DFT results

MgNb2Ni3 [P4/mmm], -0.8% biaxial strain in the (001) plane / PET-OMAD-S (machine-learned potential) / volume: 13.7 Å³/atom
ordered Mg2Sn0.5Ge0.5O4 [No. 216] / rigid-ion Morse (force field) / volume: 11.0 Å³/atom
Pd8Ga [No. 139] / r2SCAN meta-GGA / volume: 14.8 Å³/atom
ordered MgS0.5Te0.5 [No. 160], +1.5% (0001) biaxial strain / LAK / volume: 28.8 Å³/atom
VAl [No. 65] / optB88-vdW / volume: 14.2 Å³/atom
Zn2Cd4SeTe5 [No. 156], +3% (0001) biaxial strain / r2SCAN meta-GGA / volume: 33.1 Å³/atom
Mg3TaNb2Pt6 [No. 65] / MS-PBEl / volume: 15.7 Å³/atom
VH [Cccm] / r2SCAN+rVV10 / volume: 7.8 Å³/atom
NbNi2 [Immm] / r2SCAN meta-GGA / volume: 12.8 Å³/atom
W2Ru3Al3 [No. 187] / PET-OMat-S (machine-learned potential) / volume: 14.7 Å³/atom
CuAu-type CuInS2 / r2SCAN meta-GGA / volume: 21.2 Å³/atom; vs experiment: CuInS2 (I-42d): volume 21.22 Å³/atom (diffraction)
ordered In0.75Ga0.25Se [No. 160], +3% (0001) biaxial strain / r2SCAN+D3(BJ) / volume: 29.3 Å³/atom